DFT results

formula; space group; case; functional; formation energy [eV/atom]; measured
KAu3Ge; P4mm; -; GGA-PBE; -0.2; -
BaGaSbO; Pmn21; -; r²SCAN; -1.7; -
Hf2Pd2GaBi; No. 115; -; r²SCAN; -0.6; -
MgPd2Sn2; No. 115; -; r²SCAN; -0.3; -
KMgSb; No. 129; -; r2SCAN+rVV10; -0.7; -
EuTe2; No. 129; -; r2SCAN+rVV10; -1.3; -
MgHfF6; R-3; -; r2SCAN+rVV10; -4.0; -
Ti3In; Pm-3m; -; r²SCAN; -0.2; -
ErGa; No. 63; -; r²SCAN; -0.7; -
GaHf2SbTe2; No. 115; -; r2SCAN+rVV10; -0.7; -
Li2PtTe; F-43m; -; r2SCAN+rVV10; -0.7; -
stannite Cu2CdSiTe4; No. 121; -; HSE; -0.3; -
Li4BaCd; No. 63; -; r²SCAN; -0.1; -
Ru2P; No. 62; -; r²SCAN; -0.4; -
Na2BeI4; No. 62; -; r²SCAN; -1.1; -
LiRhInAl; No. 216; -; r²SCAN; -0.6; -
Be2SnF6; No. 65; -; r2SCAN+rVV10; -3.1; -
Cs3InF6; No. 225; -; r²SCAN; -3.0; -
alpha-Ta5Si3; I4/mcm; -; r2SCAN+rVV10; -0.7; formation enthalpy = -335 kJ/mol (298 K)
Re2O5N; P4/mmm; -; r²SCAN; -1.3; -
CsNa2PS4; No. 31; -; r2SCAN+rVV10; -1.1; -
TiCo2Rh; No. 123; spin polarization neglected; r²SCAN; -0.2; -
Tl2WO4; No. 5; -; r²SCAN; -1.8; Tl2WO4 (phase not stated): formation enthalpy = -1159 kJ/mol (298 K)
Ti3Mo2Ga3H; No. 193; -; GGA-PBE; -0.4; -
LiZn4N3; No. 166; -; r²SCAN; -0.1; -
Sc2GaSe2F5; No. 119; -; r²SCAN; -3.1; -
KBaPS4; No. 62; -; r2SCAN+rVV10; -1.4; -
RbCuSe; No. 141; -; r2SCAN+rVV10; -0.8; -
TiSi; No. 187; -; r²SCAN; -0.3; TiSi (Pnma): formation enthalpy = -143 kJ/mol (mass spectrometry)
Ti2Mo; No. 139; -; r²SCAN; 0.0; -
HgZrTe; P4/nmm; -; r2SCAN+rVV10; -0.6; -
AuCrGeS4; P2/m; -; r²SCAN; -0.5; -